{"formula": "La6Ag2SiGeS14", "sg": "P3, #143", "xc": "PET-MAD-S 1.6+D3(BJ) (machine-learned potential)", "energy of formation [eV/atom]": -1.91}
{"formula": "BN", "sg": "Fmm2", "case": "sheet, 4 layers", "xc": "r²SCAN", "mean electron mass [m_e]": 0.41}
{"formula": "orthorhombic SnSe", "sg": "Pnma, #62", "case": "isolated sheet, 4 layers", "observed": "SnSe (alpha phase, Pnma): band gap = 1.4 eV (few layers, film, 6 layers, 4.2 K, scanning tunneling spectroscopy)", "xc": "LDA", "calculated band gap [eV]": 0.49}
{"formula": "(1 1 0) ScTaMnCo surface", "sg": "P4mm, #99", "case": "4.3 Å film", "xc": "r²SCAN", "remark": "doubtful", "calculated band gap [eV]": 0.00}
{"formula": "alpha-NaFeO2-type KBiS2", "case": "Va_Bi^{0}, 28-atom cell, from the pure elements", "xc": "r²SCAN", "defect formation energy [eV]": 4.84}
{"formula": "HfZrS3Te", "sg": "P3m1, #156", "case": "Va_S^{0} (site 2 of 3), 24-atom cell, from the pure elements", "xc": "r²SCAN+rVV10", "remark": "doubtful: it includes the strain energy of another functional's geometry", "defect formation energy [eV]": 4.13}
{"formula": "(1 1 0) SnGeSe2 surface", "sg": "Cmc21, #36", "case": "12.5 Å film", "xc": "r²SCAN", "calculated band gap [eV]": 1.29}
{"formula": "SbAs7", "sg": "Pm, #6", "case": "Ge_As (site 7 of 7), 1 in 28", "xc": "PBE+D3(BJ)", "lattice constant a [Å]": 6.644, "lattice constant b [Å]": 3.836, "lattice constant c [Å]": 7.264, "mean distance from the doped site to its 3 nearest neighbours [Å]": 2.566, "change in volume per atom [%]": 0.086}
{"formula": "Si2GeN4", "sg": "P21/m", "case": "neutral Si vacancy (site 2 of 2), 42-atom cell, from the pure elements", "xc": "r²SCAN", "remark": "doubtful: it includes the strain energy of another functional's geometry", "defect formation energy [eV]": 12.03}
{"formula": "(11-20) InGaBi2 surface", "sg": "P3m1, #156", "case": "9.4 Å film", "xc": "PBE", "ionization energy [eV]": 4.34}
{"formula": "(0 0 1) Li2MnCoAs2 surface", "sg": "P-4m2, #115", "case": "18.7 Å film", "xc": "PBE", "remark": "doubtful", "mean distance to the nearest neighbour [Å]": 2.497, "distance between the film's outermost nuclei [Å]": 16.41, "shortest distance between two atoms [Å]": 2.388}
{"formula": "(0 1 0) Ge5SSe2Te2 surface", "sg": "Cm, #8", "case": "8.0 Å film", "xc": "optB88-vdW", "ionization energy [eV]": 4.99}
{"formula": "MgCdTeS", "sg": "Cm, #8", "xc": "LDA", "remark": "doubtful: it includes the strain energy of another functional's geometry", "energy of formation [eV/atom]": -0.79}
{"formula": "TiWO5", "sg": "Pmn21", "xc": "PBE", "remark": "without LO-TO splitting", "top optical phonon [cm-1]": 956}
{"formula": "(1 1 0) thortveitite-type Y2Si2O7 surface", "case": "5.4 Å film", "xc": "HSE06@PBE", "calculated band gap [eV]": 5.36}
{"formula": "(0 0 1) CoFe surface", "sg": "Imma, #74", "case": "7.9 Å film", "xc": "PBEsol", "density of states within about 0.2 eV of the Fermi level [states/eV per atom]": 0.802, "spin polarisation near the Fermi level [%]": -59.02, "largest spin moment on one atom [μB]": 2.827}